Calculated properties

With PBEsol, we obtain for Na₂O₃Se (P321) (+2.25% biaxial (0001) strain at constant perpendicular cell length) a computed bandgap energy of 3.97 eV.

Calculations on α-PbO2 (Pbcn) (+1% biaxial strain in the (100) plane) with PET-OMAD-S+D3(BJ) (machine-learned potential) (remark: without LO-TO splitting) yield an ω_max(Γ) of 597 cm-1. As measured, unstrained PbO2 (P42/mnm) has a highest zone-centre phonon of 653 cm⁻¹ (Raman).

With LDA, we obtain for As₃Ga₃N₄Sb₂ (P3m1) (remark: doubtful: it includes the strain energy of another functional's geometry) a ΔHf of 0.01 eV per atom.

With PBE+D3(BJ), we obtain for Td-Te₂W (under uniaxial strain of +2% in the [010] direction) a DOS near EF (about ±0.4 eV) of 0.318 states/eV per atom, an elastic strain energy of 4.423 meV atom⁻¹ and a σ (uniaxial, tension positive) of 2.859 GPa.

Calculations on potassium copper vanadium nitride (KCuVN₂) (P4̄m2) (under uniaxial strain of +2% in the [110] direction) with r2SCAN yield a magnetic moment per atom of 0.20 μ_B/atom.

With PBEsol, we obtain for niobium vanadium silicide (NbV₃Si₄) (Pmmm) an atomic volume of 13.3 Å^3/atom.

Calculations on silver manganese fluoride (AgMnF₃) (Pm3̄m) with MACE-MPA-0 (machine-learned potential) (remark: not the ground state) yield an atomic volume of 14.7 Å^3/atom.

Calculations on hcp Ni (P6₃/mmc) with EAM (force field) (remark: without LO-TO splitting) yield an ω_max(Γ) of 309 cm-1.